DFT-PBEsol gives SrCaIr4Ge4 (Cmmm) a compression modulus of 123 GPa.
PBEsol on HSE06 bands + SOC gives LiSrAs (#187) a direction-averaged μ<sub>e</sub> at 300 K of 27.02 cm²/Vs, a basal-plane component of the electron mobility tensor at 300 K of 24.61 cm²/Vs, a c-axis component of the electron mobility tensor at 300 K of 31.83 cm²/Vs, a hole mobility μ<sub>h</sub> at 300 K (averaged over directions) of 44.80 cm²/Vs, a basal-plane hole mobility at 300 K of 57.32 cm²/Vs and a hole mobility along the c axis at 300 K of 19.75 cm²/Vs.
DFT-PBEsol predicts that Rb<sub>3</sub>Tl<sub>2</sub>InO<sub>6</sub> (#12) has a Debye temperature Θ<sub>D</sub> from the average sound velocity of 289.6 K.
HISS predicts that ordered Sr2AsBr0.5I0.5 (R-3m) has a computed E<sub>g</sub>^dir of 2.477 eV, a reciprocal of the direction-averaged inverse hole effective mass of 0.686 m_e, a Voigt–Reuss–Hill shear modulus of 18.32 GPa, a Young's modulus (Voigt–Reuss–Hill average) of 45.48 GPa, an elastic tensor component C<sub>11</sub> of 61.92 GPa and an elastic tensor component C<sub>12</sub> of 17.77 GPa.
r2SCAN+D3(BJ) predicts that VZrPtS<sub>6</sub> (#156) has a magnetic moment of 0.12 Bohr magnetons per atom.
PET-MAD-S 1.6 (machine-learned potential) predicts that B3PAsSb (P3m1) (-2.25% biaxial strain in the (0001) plane, other dimensions held) has an elastic strain energy of 17.28 meV per atom and a mean biaxial stress (tension positive) of -8.992 GPa.
DFT-PBEsol predicts that In<sub>2</sub>ZnSnN<sub>4</sub> (#6) has a formation energy of 0.01 eV atom⁻¹.
DFT (r2SCAN) predicts that NiGe (#194) has a mean atomic volume of 13.8 Å³/atom. Experiment gives NiGe (Pnma) a volume of 13.40 Å³/atom (diffraction).
DFT (LDA) predicts that Ba<sub>2</sub>PdAuP<sub>2</sub> (#187) has a computed energy gap of 0.00 eV.
DFT (r2SCAN) gives PbZnSeTe (#9) a formation energy of -0.54 eV atom⁻¹.
MACE-MPA-0 (machine-learned potential) gives LaAuZn<sub>2</sub>Ga (#107) an elastic tensor component C<sub>44</sub> of 33.62 GPa, an isotropic Poisson ratio (VRH) of 0.346, a polycrystalline longitudinal sound velocity of 3.447 km s⁻¹, an isotropic aggregate V<sub>S</sub> of 1.672 km s⁻¹ and a Debye temperature Θ<sub>D</sub> from the average sound velocity of 203.3 K.
PET-OMat-S (machine-learned potential) predicts that B<sub>4</sub>As<sub>3</sub>P (#215) has a mean atomic volume of 13.4 Å³/atom.
DFT (LDA) predicts that Hf<sub>2</sub>ZrTi<sub>3</sub>N<sub>6</sub> (#12) has a density of states within about 0.4 eV of the Fermi energy of 0.373 states/eV per atom.
DFT-PBEsol gives Cu2ZnGeTe4 (I-42m) (-1.5% uniaxial strain along [100]) (remark: without LO-TO splitting) a highest phonon wavenumber at q = 0 (without LO–TO splitting) of 222 cm⁻¹.
MS-B86bl gives ordered InGaS<sub>2.5</sub>Se<sub>0.5</sub> (#5) a mean atomic volume of 21.1 Å³/atom.
PBEsol+D3(BJ) gives MgCdZn2S4 (Cm) (remark: doubtful: it includes the strain energy of another functional's geometry) a formation energy of -0.96 eV atom⁻¹.